When PdMg (R-3m, #166) is calculated with DFT (LDA), the density of states within about 0.4 eV of the Fermi level is 0.368 states/eV per atom.
We ran SevenNet-l3i5 (machine-learned potential) on MnTl<sub>12</sub> (Im-3, #204) and found that its volume is 30.6 Å³/atom.
We ran MS1 on L21 ScCo<sub>2</sub>Sn (biaxially strained by +1.5% in the (001) plane) and found that its density of states within about 0.2 eV of the Fermi level is 0.840 states/eV per atom, its mean Fermi velocity is 2.857 10⁵ m/s, its spin polarisation near the Fermi level is -43.46 %, its largest spin moment on one atom is 1.125 μB, its energy relative to the unstrained cell is 4.302 meV/atom and its mean in-plane stress, positive in tension is 2.997 GPa. As measured, unstrained ScCo2Sn (Fm-3m) has an ordered moment of 0.55 μB (for Co, magnetization at 5 K).
When Sc<sub>2</sub>AlN<sub>3</sub> (Cmcm, #63) is calculated with hybrid DFT (HSE06), the electron effective mass is 0.32 m_e.